Computed values

crystal & space group & system & method & remark & result & lab value \\
\hline
B1 PbSe & - & -1% (001) biaxial strain & revTPSS & - & theoretical electronic band gap 0.29 eV & unstrained PbSe (rocksalt, Fm-3m): band gap = 0.26 eV (direct) \\
GeBr$_2$ & - & two-dimensional crystal & HSE06@PBE & - & CBM depth below vacuum 3.74 eV & - \\
TiSnS$_4$ & Imma & - & MACE-MPA-0 (machine-learned potential) & without LO-TO splitting & highest Γ-point phonon frequency 322 cm-1 & - \\
Na$_2$TaNbO$_6$ & P4/mmm & - & SevenNet-l3i5 (machine-learned potential) & - & heat of formation -2.51 eV/atom & - \\
W$_2$O$_3$Se$_3$ & Cmm2 & - & DFT-PBEsol & - & density ρ 5.146 g/cm^3; mean nearest-neighbor separation 2.025 Å; unit-cell edge length a 7.042 Å; lattice constant b 9.348 Å; unit cell dimension c 6.398 Å; average distance from the Se site to its first coordination shell 2.450 Å & - \\
Mg$_3$Zn$_4$O$_7$ & R3m & R3m ordering, 14% unlike pairs & rigid-ion Morse (force field) & - & total energy with respect to the R3m configuration with 29% unlike-atom pairs 0.107 meV/atom & - \\
Mn$_3$Rh$_6$Pt$_3$B$_5$ & P$\bar{6}$2m & - & DFT-PBE & - & maximum local spin moment 3.760 μB & - \\
ordered Sn$_{0.25}$Si$_{0.25}$Ge$_{0.5}$ & P$\bar{4}$m2 & +2.4% uniaxial deformation along [001] & DFT-PBE & - & unit-cell edge length a 4.143 Å; unit cell dimension c 12.12 Å; density ρ 4.661 g/cm^3; mean nearest-neighbor separation 2.544 Å; shortest Sn–neighbor distance in the first coordination shell 2.648 Å; d$_{max}$ from Sn to its first coordination shell 2.659 Å & - \\
LaScO$_3$ & P3m1 & - & SevenNet-l3i5 (machine-learned potential) & - & atomic volume 14.2 Å³ per atom & LaScO3 (Pnma): volume = 13.31 Å³/atom (diffraction) \\
ordered Hf$_{0.5}$Zr$_{0.5}$O$_2$ & Pc & -1% (100) biaxial strain & MACE-MPA-0 (machine-learned potential) & - & atomic volume 11.9 Å³ per atom & - \\
SnZnO$_2$ & P4mm & - & PBE+D3(BJ) & - & unit-cell edge length a 3.888 Å; unit cell dimension c 4.437 Å; density ρ 5.350 g/cm^3; mean nearest-neighbor separation 2.075 Å & - \\
GeSc$_2$Se$_2$Te$_2$ & Imm2 & - & DFT-PBE & doubtful: the gap is so narrow that the bands may be inverted & electron effective mass 0.45 m0 & - \\
L12 FePd$_3$ & - & - & DFT (r2SCAN) & - & total magnetic moment per atom 1.10 μB/atom & saturation moment per atom = 1.1 μB (Cu3Au type, polycrystal, atomically ordered, extrapolated to 0 K, magnetisation) \\
Tl$_3$AsSe$_3$ & R3m & +2.25% [1$\bar{1}$00]/[11$\bar{2}$0] shear strain & PBE0@PBE & - & theoretical electronic band gap 1.61 eV & unstrained Tl3AsSe3 (R3m): band gap = 1.3 eV \\
La$_2$CuHfS$_6$ & Fm$\bar{3}$m & - & DFT (r2SCAN) & - & mean density of states in a window of roughly ±0.2 eV centred on E$_F$ 0.296 states/eV per atom & - \\
InPS$_4$ & I$\bar{4}$ & +1% uniaxial deformation along [100] & DFT (LDA) & - & electron effective mass 0.41 m0 & - \\